Computed values

Mo2Co3Pd3 in #47 by MACE-MPA-0 (machine-learned potential) → average volume per atom 14 Å³ per atom
gallium oxide (Ga2O3) in #60 by PBEsol → average volume per atom 9 Å³ per atom [expt.: Ga2O3 (C2/m): volume = 10.44 Å³/atom (273 K, diffraction)]